DFT results

Compound  Symmetry  measured  Functional  Volume per atom [Å³ per atom]
Ca$_2$Au$_9$Zn$_8$  R$\bar{3}$m, no. 166  -  DFT (r2SCAN)  17.8
LiMgNiTeO6  P1  -  r2SCAN+U  10.2
K2Be3S4  C222  -  DFT (PBE)  19.1
SrCdBiH  P3m1  -  DFT (r2SCAN)  25.2
CrCuGa  P6$_3$/mmc, no. 194  -  DFT (r2SCAN)  13.7
tetragonal antiperovskite Cr$_3$AsN  -  volume = 11.59 Å³/atom (diffraction)  DFT (PBE)  11.4
Mn$_4$Ni$_3$As$_4$  P$\bar{4}$3m, no. 215  -  DFT (r2SCAN)  15.3
GaCrWO6  P321  -  r2SCAN+U  10.3
Sr$_4$Ni$_2$Ti$_2$O$_{11}$  I4/mmm, no. 139  -  DFT (r2SCAN)  11.9
HoScO3  Cmcm  HoScO3 (Pnma): volume = 12.26 Å³/atom (diffraction)  optB86b-vdW  11.8
AgTcCl$_6$  Pc, no. 7  -  r2SCAN+rVV10  23.9
CaNpO$_4$  R$\bar{3}$m, no. 166  -  DFT (PBE)  12.8
BaCuScSe3  P21/m  -  HSEsol  24.3
Al$_3$PS$_3$  Cc, no. 9  -  r2SCAN+rVV10  21.3
NaGdIrH$_6$  F$\bar{4}$3m, no. 216  -  DFT (r2SCAN)  10.1
BaAuGa  P6$_3$/mmc, no. 194  -  DFT (r2SCAN)  28.5
elpasolite Cs$_2$LiLuCl$_6$  -  -  r2SCAN+rVV10  27.4
Mo$_3$Al$_8$  C2/m, no. 12  -  DFT (r2SCAN)  14.9
MnHfN$_2$  P3m1, no. 156  -  r2SCAN+rVV10  12.2
MgNi11  C2/m  -  DFT (r2SCAN)  10.9
CaNiO$_3$  P6$_3$/mmc, no. 194  -  DFT (r2SCAN)  10.9
CuBeI$_3$  C222$_1$, no. 20  -  r2SCAN+rVV10  29.6
BiCuTeBr$_2$  P$\bar{3}$m1, no. 164  -  HSEsol  30.4
GeIrS  P2$_1$/c, no. 14  -  DFT (r2SCAN)  16.6